Computed values

Within PET-OMat-S (machine-learned potential), tetragonal ZrRuPdSi2 [I-4m2, no. 119] (remark: without LO-TO splitting) is found to have a highest-frequency Γ mode without LO–TO splitting of 529 1/cm.

tetragonal NiAl2 [I4/mmm, no. 139] (-0.5% (001) biaxial strain) was studied in r2SCAN meta-GGA, where its computed VBM–CBM gap equals 0.0 eV.

monoclinic TaNb5AsP5 [Cm, no. 8] (+0.75% (010) biaxial strain) was studied in PET-MAD-S 1.6 (machine-learned potential), where its cell volume per atom equals 16 A^3/atom.

Within r2SCAN+D3(BJ), rhombohedral AsBiSe2Te [R3m, no. 160] is found to have a calculated density of 6.870 g cm⁻³, a mean NN distance of 2.839 angstrom, a lattice parameter a of 4.033 angstrom, a c of 29.32 angstrom and a ⟨d⟩ from the Bi site to its 6 NNs of 3.030 angstrom.

Within PET-OMat-S (machine-learned potential), Sb2ScAlO6 [C2/m] is found to have a lowest Γ-point phonon frequency excluding acoustic modes (imaginary reported as negative) of -306.2 1/cm.

tetragonal HfGeO4 [P-4m2, no. 115] was studied in mBJ (remark: doubtful), where its hole effective mass (harmonic mean over directions) equals 1.855 m_0.

Within non-SCC DFTB+LJ (tight binding), h-BN [P63/mmc, no. 194] (uniaxially strained by -2.4% along [1-100]) (remark: doubtful) is found to have a hole effective mass (harmonic mean over directions) of 0.917 m_0.

Within DFT-LDA, monoclinic NiSbS3 [C2/m, no. 12] (remark: doubtful: it includes the strain energy of another functional's geometry) is found to have an enthalpy of formation of -0.3 eV per atom.

WMo3O12 [Pm] was studied in rev-vdW-DF2, where its computed VBM–CBM gap equals 1.4 eV.

Au (+3% (001) biaxial strain) was studied in DFT (PBE), where its cell volume per atom equals 18 A^3/atom. In the lab, unstrained Au (Fm-3m) shows a volume of 16.88 Å³/atom (293 K, diffraction).

Within PET-OMAD-S (machine-learned potential), orthorhombic TaIrSi [Pnma, no. 62] is found to have a cell volume per atom of 15 A^3/atom. Measurements on it find a volume of 14.64 Å³/atom (diffraction).

Within GFN1-xTB (tight binding), SnSi2Ge3 [Cc] (+1.5% biaxial strain in the (001) plane) is found to have a strain energy of 4.838 meV atom⁻¹ and an average in-plane normal stress (+ tensile, − compressive) of 2.062 GPa.

Within DFT (PBE), FeCoB2 [I-4m2] is found to have a net spin moment of 0.4 μB/atom.

trigonal Hg2Sb2Te5 [P-3m1, no. 164] (-1% (0001) biaxial strain) was studied in PBE+D3(BJ), where its relative change in the (0001) interplanar spacing equals 1.347 %.

trigonal NbWSe2Te2 [P3m1, no. 156] was studied in DFT-LDA (remark: doubtful: it includes the strain energy of another functional's geometry), where its enthalpy of formation equals -0.5 eV per atom.

orthorhombic ZnScAlO4 [Imma, no. 74] (lattice parameters set to ZnGaAlO4 values) was studied in vdW-DF-cx+U, where its computed VBM–CBM gap equals 4.1 eV.

trigonal TaVSn2S6TeSe [P3m1, no. 156] (+1.6% (0001) biaxial strain) was studied in r2SCAN meta-GGA, where its density of states within about 0.4 eV of the Fermi energy equals 0.329 states/eV per atom, its spin polarisation of the electronic states near the Fermi level equals 40.64 % and its highest spin moment of any atom equals 1.444 μ_B.

Within DFT (PBEsol), rhombohedral AgAl [R-3m, no. 166] is found to have a lattice parameter a of 2.913 angstrom, a c of 13.20 angstrom, a calculated density of 6.926 g cm⁻³ and a mean NN distance of 2.769 angstrom.

MoCo2Al [Fm-3m] (-3% uniaxial strain along [001]) was studied in DFT-LDA, where its cell volume per atom equals 12 A^3/atom.

Within WC, orthorhombic NaLaZr2O6 [Imm2, no. 44] (remark: doubtful: it includes the strain energy of another functional's geometry) is found to have an enthalpy of formation of -3.3 eV per atom.

Within rSCAN, tetragonal MgC2 [I4/mmm, no. 139] is found to have a cell volume per atom of 12 A^3/atom.

tetragonal Pb2GeSn [P-4m2, no. 115] was studied in DFT (PBEsol), where its enthalpy of formation equals 0.3 eV per atom.

Within DFT (PBE), LaYSc2O6 [P-6m2] is found to have a cell volume per atom of 15 A^3/atom.

trigonal PbHgSSe [P3m1, no. 156] (at 2 GPa) was studied in DFT (PBE), where its computed smallest direct gap equals 0.351 eV.